Calculated properties

compound & symmetry & case & method & remark & result & measured \\
\hline
CdNScY$_2$ & P4/mmm & - & PBEsol & - & mean atomic volume 20.2 Å³/atom & - \\
Ti2SiN & R-3m & - & HSE06 & - & DOS within ~0.2 eV of E$_F$ 0.512 states/eV per atom; mean magnitude of the group velocity on the Fermi surface 5.138 10⁵ m/s; elastic tensor component C$_{11}$ 280.0 GPa; elastic tensor component C$_{12}$ 149.2 GPa; elastic tensor component C$_{13}$ 123.8 GPa; elastic tensor component C$_{33}$ 380.4 GPa & - \\
BaS$_2$ (barium disulfide) & I4/mcm & - & r2SCAN & - & calculated energy gap 1.80 eV & BaS2 (C2/c): optical gap 2.7 eV (give or take 0.1, taken as an indirect gap, at room temperature, from a Tauc plot of transmittance, on a polycrystalline film) \\
CsGeI3 & R3m & - & SOGGA & - & mean atomic volume 38.9 Å³/atom & volume 42.79 Å³/atom (293 K, diffraction) \\
cubic titanium trialuminide & - & sheared by +3% between the [110] and [001] axes & HSE06 & - & lowest zone-center optical phonon frequency (negative if imaginary) 263.6 1/cm & - \\
AuGeZr & P$\bar{6}$m2 & - & r²SCAN+SOC & - & DOS within ~0.4 eV of E$_F$ 0.456 states/eV per atom & - \\
Zn2GeSiAs4 & #82 & - & HSE06 & - & heat of formation -0.26 eV/atom & - \\
BeSe$_2$Te$_2$Zn$_3$ & Pmm2 & - & HSE06 & - & calculated lowest direct bandgap 2.348 eV & - \\
Ge$_5$SiSn$_2$ & Cm & - & r2SCAN & - & ω$_{max}$(Γ) of the simulation cell 378.5 1/cm; mixing energy relative to SnSi$_3$ and SnGe$_3$ in the Cm structure -2.583 meV/atom & - \\
CaOBr & C2/m & - & mBEEF & doubtful & electron effective mass 1.37 m0 & - \\
Cd$_2$Te$_5$Zn$_3$ & I$\bar{4}$m2 & - & r2SCAN & - & lowest zone-center optical phonon frequency (negative if imaginary) 32.40 1/cm & - \\
AgO$_2$Sr & P4/mmm & - & r2SCAN & - & elastic Debye temperature θ$_D$ 391.9 K & - \\
Co$_5$Nb & P$\bar{6}$2m & - & HSE06 & doubtful: the cell isn't fully relaxed & mean atomic volume 12.4 Å³/atom & - \\
GaSrZn$_3$ & I4mm & - & r2SCAN & - & mean atomic volume 20.1 Å³/atom & - \\
CdLi$_2$SSeSiTe$_2$ & Cm & - & r²SCAN+D3(BJ) & doubtful & mean high-frequency relative permittivity 5.786; n$_{avg}$ (long-wavelength limit, mean over directions) 2.405 & - \\
Al$_2$C$_4$Ti$_3$V$_3$ & P$\bar{3}$m1 & - & PBEsol & without LO-TO splitting & maximum zone-center phonon frequency (no LO-TO splitting) 698 1/cm & - \\